First-principles data

We ran HSE06+D3(BJ) on Bi substituting for Sn (site 2 of 2) in HfNbSn2S8 [P3m1, trigonal] (site fraction 1/6) and found that its density of states N(E) averaged over approximately EF ± 0.4 eV is 0.203 states/eV per atom.

We ran r²SCAN on a (110)-oriented Mg2Y3Au2AgIn surface [Amm2, orthorhombic] (3.8-Å-thick slab) and found that its γ_surf is 1.3 J/m².

When the (100) surface of Fe2Co3Ni2 [C2/m] (11.5 Å film) is calculated with TM, the net spin moment is 1.7 Bohr magnetons per atom.

When Cl substituting for O in lanthanum orthovanadate (LaVO4) [I41/a, tetragonal] (x_Cl = 12.5%) is calculated with optB88-vdW+U, the total spin moment ms of the cell is 1 Bohr magnetons and the highest spin moment of any atom is 0.964 Bohr magnetons.

When SnTiO3 (R-3) is measured, the band gap is 1.82 eV (powder, diffuse reflectance). We ran LDA on tetragonal perovskite SnTiO3 [P4mm] and found that its computed widest gap in the density of states around EF is 1.104 eV and its computed electronic gap between occupied and empty levels is 1.104 eV.

We ran GGA-PBEsol on a (11-20)-oriented CsHSe surface [R3m, rhombohedral] (8.4-Å-thick slab) and found that its slab thickness between the outermost nuclei is 6.640 Å and its shortest nearest-neighbor distance is 1.482 Å.

When the (11-20) surface of NiAgAl3 [R3m] (8.5 Å film) is calculated with MACE-MPA-0 (machine-learned potential), the γ_surf is 1.0 J/m².

When As substituting for Te in Rb2KTeH [P4/mmm, tetragonal] (site fraction 1/8) is calculated with HSE06 (remark: doubtful), the highest spin moment of any atom is 0.793 Bohr magnetons.

We ran GGA-PBEsol on the (010) surface of KGa [Pnma] (8.9 Å film) (remark: doubtful) and found that its density of states N(E) averaged over approximately EF ± 0.2 eV is 0.560 states/eV per atom.

When As2Se3 (C2/m) is measured, a = 13.37, b = 3.73, c = 9.31 Å (powder, diffraction, on the paper's own axes). We ran r2SCAN+rVV10 on diarsenic triselenide (As2Se3) [C2/m, monoclinic] and found that its unit cell dimension a is 13.69 Å, its lattice constant b is 3.732 Å and its lattice parameter c is 9.509 Å.

When Co substituting for Al in manganese aluminum (MnAl) [Pm-3m, cubic] (site fraction 1/16) is calculated with PET-OMat-S (machine-learned potential), the energy of substitution is 0.6 eV.

When a (010)-oriented Rb2ZrCl4Br2 surface [C2/m, monoclinic] (7.2-Å-thick slab) is calculated with r²SCAN, the CBM depth below vacuum is 3.6 eV.